Calculated properties

Calculations on ZnPdMg2 in P4/mmm, no. 123 (-3% uniaxial strain along [110]) with DFT (PBE) (remark: doubtful) yield a mean Fermi velocity of 9.309 10⁵ m/s and an energy relative to the unstrained cell of 5.790 meV/atom.
With DFT (PBE), we obtain for AlAgCoTi in P4mm, no. 99 (-2.4% biaxial strain in the (001) plane) (remark: doubtful) a mean Fermi velocity of 2.421 10⁵ m/s.
Calculations on TlAuAsCl in P3m1, no. 156 (at 4 GPa) with rev-vdW-DF2 (remark: doubtful) yield a mean Fermi velocity of 2.789 10⁵ m/s.
Calculations on CsCl-type LiAu in Pm-3m with DFT (PBEsol) (remark: doubtful) yield a mean Fermi velocity of 11.06 10⁵ m/s.
Calculations on TaGe in Fm-3m (on the lattice of HfGe) with DFT (PBEsol) (remark: doubtful) yield a mean Fermi velocity of 5.609 10⁵ m/s.
With DFT (PBEsol), we obtain for Cu3Au-type ZnPt3 (+3% uniaxial strain along [001]) (remark: doubtful) a mean Fermi velocity of 4.062 10⁵ m/s.
With DFT-LDA, we obtain for ordered CdS0.5Se0.5 in P4/mmm, no. 123 a mean Fermi velocity of 4.007 10⁵ m/s.
Calculations on Heusler SnCo2Ti in Fm-3m, no. 225 (+2% uniaxial strain along [110]) with DFT (PBE) yield a mean Fermi velocity of 3.233 10⁵ m/s and a largest spin moment on one atom of 1.047 μB. Experiment gives unstrained SnCo2Ti (Fm-3m) an ordered moment of 1.03 μB (for Co, Moment per Co).